{"compound": "Ta2N", "space_group": "P-3m1", "method": "PBE", "mean density of states in a window of roughly ±0.4 eV centred on EF [states/eV per atom]": 0.399}
{"compound": "4Hb-TaSe2", "space_group": "P63/mmc", "system": "neutral Ta vacancy (site 1 of 2), 36-atom cell", "method": "r²SCAN+D3(BJ)", "mean density of states in a window of roughly ±0.4 eV centred on EF [states/eV per atom]": 0.574}
{"compound": "MnP-type PdSi", "space_group": "Pnma", "expt.": "formation enthalpy -57.7 kJ/mol (298 K)", "method": "WC", "remark": "doubtful: it includes the strain energy of another functional's geometry", "E_form [eV atom⁻¹]": -0.6}
{"compound": "Ag3Sn", "space_group": "R-3m", "method": "PET-MAD-S 1.6 (machine-learned potential)", "highest zone-center phonon frequency of the computed cell [cm⁻¹]": 140.3}
{"compound": "PdCoIr2Si8", "space_group": "Cmmm", "system": "Fe substituting for Ir, substituted fraction x = 1/4", "method": "r2SCAN", "mean density of states in a window of roughly ±0.4 eV centred on EF [states/eV per atom]": 0.313}
{"compound": "ilmenite-type ZnSiO3", "space_group": "R-3", "system": "neutral Zn-on-Si antisite, 40-atom cell, from the pure elements", "method": "r2SCAN", "ΔEf [eV]": 7.6}
{"compound": "SiO2", "space_group": "Pna21", "system": "(010) slab, d_slab = 14.2 Å", "expt.": "bulk SiO2 (P42/mnm): optical gap 8.75 eV (single crystal, 290 K, optical absorption threshold)", "method": "HSEsol", "calculated minimum direct band gap [eV]": 5.381}
{"compound": "Au3CuSn4", "space_group": "C2/m", "system": "(100) surface, 5.5 Å film", "method": "PBE", "nearest-neighbor distance averaged over all atoms [angstrom]": 2.703, "film thickness t from the outermost nuclear positions [angstrom]": 5.208, "closest atom–atom distance [angstrom]": 2.606}
{"compound": "Au2MgZnPt8", "space_group": "Cm", "method": "PBEsol", "E_form [eV atom⁻¹]": -0.2}
{"compound": "AlIn5As6", "space_group": "Cm", "system": "(010) slab, d_slab = 6.4 Å", "method": "PET-OMAD-S (machine-learned potential)", "surface energy per unit area [J/m2]": 0.6}
{"compound": "Zr2N", "space_group": "P42/mnm", "system": "(001) slab, d_slab = 6.6 Å", "method": "r2SCAN", "nearest-neighbor distance averaged over all atoms [angstrom]": 2.142, "film thickness t from the outermost nuclear positions [angstrom]": 4.740, "closest atom–atom distance [angstrom]": 2.043}
{"compound": "TaNbCN", "space_group": "R3m", "system": "(11-20) surface, 7.8 Å film", "method": "PBEsol", "work function Φ [eV]": 4.0}